Calculated properties

Within r2SCAN+D3(BJ), a P atom occupying a Se lattice site (P_Se) (site 1 of 2) in Mo₂S₃Se in R3m (1-in-6 replacement) is found to have an a of 3.208 Å, a c lattice constant of 73.60 Å, a mean dopant–neighbour distance over the 3 closest atoms of 2.399 Å and a relative change in volume per atom of -1.308 %. A Na atom occupying a Ca lattice site (Na_Ca) in Ba₃Sr₃Ca in P6₃/m (16.7% Na doping) was studied in DFT (r2SCAN), where its a equals 11.53 Å, its c lattice constant equals 7.097 Å, its mean dopant–neighbour distance over the 12 closest atoms equals 4.312 Å and its relative change in volume per atom equals 0.077 %. Within DFT-PBEsol, FeCo₅Zn₂ in I4/mmm is found to have an a of 3.933 Å, a c lattice constant of 11.46 Å, a density of 9.018 g/cm3, a mean nearest-neighbour distance of 2.410 Å and a shortest nearest-neighbor distance of 2.385 Å. Within DFT (r2SCAN), a S atom occupying a Te lattice site (S_Te) (site 2 of 7) in CdZn₇SeTe₇ in P1 (1-in-14 replacement) is found to have an a of 4.275 Å, a b-axis length of 8.249 Å, a c lattice constant of 13.35 Å, a mean dopant–neighbour distance over the 4 closest atoms of 2.445 Å and a relative change in volume per atom of -2.239 %. A Cd atom occupying an Al lattice site (Cd_Al) in TiFe₂Al in P4/mmm (12.5% Cd doping) was studied in DFT-PBEsol, where its a equals 4.054 Å, its c lattice constant equals 2.945 Å, its mean dopant–neighbour distance over the 8 closest atoms equals 2.554 Å and its relative change in volume per atom equals 1.577 %. An Ir atom occupying a Hf lattice site (Ir_Hf) in Co₂HfSi₂ in I4/mmm (11.1% Ir doping) was studied in DFT (r2SCAN), where its a equals 3.702 Å, its c lattice constant equals 9.557 Å, its mean dopant–neighbour distance over the 16 closest atoms equals 2.984 Å and its relative change in volume per atom equals 0.210 %. Within DFT (r2SCAN), a Ni atom occupying an Au lattice site (Ni_Au) (next to 7 In and 1 Sb) in Au₃In₄Sb₂ in P3m1 (1-in-12 replacement) is found to have an a of 4.645 Å, a c lattice constant of 11.71 Å, a mean dopant–neighbour distance over the 8 closest atoms of 2.699 Å and a relative change in volume per atom of -1.529 %. Within DFT (r2SCAN), Ta₄Cr₃ in Cmmm is found to have an a of 4.867 Å, a b-axis length of 8.427 Å and a c lattice constant of 5.236 Å. Experimentally, Tb2O2Te (I4/mmm) has a = 3.937, c = 12.451 Å (powder X-ray diffraction). terbium oxide telluride (Tb₂O₂Te) in I4/mmm was studied in DFT-PBEsol, where its a equals 3.891 Å, its c lattice constant equals 12.34 Å, its density equals 8.489 g/cm3, its mean nearest-neighbour distance equals 2.467 Å and its shortest nearest-neighbor distance equals 2.236 Å. A (100) film of Y2GaSi2 (about 8 Å thick (on the ordered crystal's own axes)) was studied in DFT-PBEsol, where its a equals 5.802 Å, its b-axis length equals 8.561 Å, its mean nearest-neighbour distance equals 2.659 Å and its separation of the outermost nuclei along the surface normal equals 6.255 Å. Within r2SCAN+D3(BJ), a Cs atom occupying a Sr lattice site (Cs_Sr) (site 2 of 2) in Sr₃Bi₂S₄Te₂ in R-3m (1-in-9 replacement) is found to have an a of 4.281 Å, a c lattice constant of 61.80 Å, a mean dopant–neighbour distance over the 6 closest atoms of 3.295 Å and a relative change in volume per atom of 1.015 %. A Cu atom occupying an Ag lattice site (Cu_Ag) (10-fold site) in SrAg₈Ga₄ in P-1 (1-in-16 replacement) was studied in DFT (r2SCAN), where its a equals 5.280 Å, its b-axis length equals 7.143 Å, its c lattice constant equals 7.143 Å, its mean dopant–neighbour distance over the 10 closest atoms equals 2.777 Å and its relative change in volume per atom equals -1.395 %. HfTiIr₄Zn₂ in P4/mmm was studied in DFT (r2SCAN), where its a equals 4.362 Å and its c lattice constant equals 6.192 Å. Measurements on MnSn2 (I4/mcm) find a = 6.66 Å (tI12). Within DFT-PBEsol, manganese distannide (MnSn₂) in I4/mcm is found to have an a of 6.496 Å, a c lattice constant of 5.320 Å, a density of 8.650 g/cm3, a mean nearest-neighbour distance of 2.732 Å and an average distance d_avg from Sn to the 15 nearest atoms of 3.177 Å. Within DFT (r2SCAN), a Ta atom occupying a Zr lattice site (Ta_Zr) in Hf₃Zr₂Ge₃ in P6₃/mcm (1-in-8 replacement) is found to have an a of 7.987 Å, a c lattice constant of 5.544 Å, a mean dopant–neighbour distance over the 8 closest atoms of 2.790 Å and a relative change in volume per atom of -0.863 %. MoReS₄ in Pm was studied in r2SCAN+D3(BJ), where its a equals 6.392 Å, its b-axis length equals 3.099 Å and its c lattice constant equals 11.26 Å. V₇W₂Mo₂ in C2/m was studied in DFT (r2SCAN), where its a equals 12.68 Å, its b-axis length equals 4.279 Å, its c lattice constant equals 6.647 Å, its density equals 9.801 g/cm3, its mean nearest-neighbour distance equals 2.597 Å and its ∠(a, c) of the conventional cell equals 120.6 °. An In atom occupying a Mg lattice site (In_Mg) (site 2 of 2) in Mg₂CdZn₃Te₆ in P1 (1-in-4 replacement) was studied in DFT (r2SCAN), where its a equals 4.452 Å, its b-axis length equals 7.285 Å, its c lattice constant equals 11.97 Å, its mean dopant–neighbour distance over the 4 closest atoms equals 2.965 Å and its relative change in volume per atom equals 1.510 %. Within DFT (r2SCAN), a Sb atom occupying a Sn lattice site (Sb_Sn) in Y₄CSn₂ in I4/mmm (1-in-10 replacement) is found to have an a of 4.795 Å, a c lattice constant of 15.89 Å, a mean dopant–neighbour distance over the 9 closest atoms of 3.349 Å and a relative change in volume per atom of -0.138 %. Cd₅S₃Se₂ in Cm was studied in DFT (r2SCAN), where its a equals 7.315 Å, its b-axis length equals 21.16 Å and its c lattice constant equals 4.226 Å. Within DFT (r2SCAN), Ru substituting for Cd in rock-salt CdS in Fm-3m (1 in 27) is found to have an a of 5.437 Å, a mean dopant–neighbour distance over the 6 closest atoms of 2.463 Å and a relative change in volume per atom of -0.905 %. A Ni atom occupying a Pd lattice site (Ni_Pd) in Ca₃Pd₄Al₄ in I-42m (1-in-12 replacement) was studied in DFT (r2SCAN), where its a equals 7.694 Å, its c lattice constant equals 7.694 Å, its mean dopant–neighbour distance over the 4 closest atoms equals 2.381 Å and its relative change in volume per atom equals -0.858 %. A S atom occupying a N lattice site (S_N) (next to 2 Ge and 1 Hf) in HfGeN₂O in Cm (1-in-14 replacement) was studied in DFT-PBEsol, where its a equals 11.39 Å, its b-axis length equals 3.318 Å, its c lattice constant equals 5.376 Å, its mean dopant–neighbour distance over the 3 closest atoms equals 2.380 Å and its relative change in volume per atom equals 2.376 %. Within DFT (r2SCAN), V substituting for Hf in Hf2Co6B in P4/mmm (1 in 8) (remark: doubtful) is found to have an a of 3.792 Å, a c lattice constant of 7.277 Å, a mean dopant–neighbour distance over the 12 closest atoms of 2.572 Å and a relative change in volume per atom of -1.364 %. Hf substituting for Sc (15-fold site) in Sc2Ni12P7 in P-6 (1 in 4) was studied in DFT (r2SCAN), where its a equals 8.921 Å, its c lattice constant equals 3.571 Å, its mean dopant–neighbour distance over the 15 closest atoms equals 2.866 Å and its relative change in volume per atom equals -0.077 %. Within DFT (r2SCAN), CuGa₅ in I4/mcm is found to have an a of 6.373 Å and a c lattice constant of 9.856 Å. Y₆ZnGeN₈ in P-42m was studied in DFT (r2SCAN), where its a equals 5.106 Å and its c lattice constant equals 10.10 Å. Within r2SCAN+D3(BJ), an As atom occupying a Se lattice site (As_Se) (3-fold site) in BiSb₅Se₂Te₇ in P3m1 (1-in-6 replacement) is found to have an a of 4.234 Å, a c lattice constant of 30.26 Å, a mean dopant–neighbour distance over the 3 closest atoms of 2.763 Å and a relative change in volume per atom of -1.593 %. Within DFT (r2SCAN), a Ge atom occupying an In lattice site (Ge_In) in Mg₂La₃In in C2/m (1-in-4 replacement) is found to have an a of 5.536 Å, a b-axis length of 16.74 Å, a c lattice constant of 3.994 Å, a mean dopant–neighbour distance over the 8 closest atoms of 3.248 Å and a relative change in volume per atom of -1.661 %. Within DFT (r2SCAN), AgS₂ in P2/c is found to have an a of 8.124 Å, a b-axis length of 4.146 Å and a c lattice constant of 8.763 Å. As substituting for O in AgNCO in P21/m (1 in 8) was studied in r2SCAN+D3(BJ), where its a equals 3.845 Å, its b-axis length equals 5.892 Å, its c lattice constant equals 5.729 Å, its mean distance between the dopant and the closest atom equals 1.847 Å and its relative change in volume per atom equals 4.060 %. A (010) film of lead disulfide (PbS₂) (slab thickness of about 10 Å) was studied in DFT-PBEsol, where its a equals 4.366 Å, its b-axis length equals 5.380 Å, its mean nearest-neighbour distance equals 2.323 Å and its separation of the outermost nuclei along the surface normal equals 7.385 Å.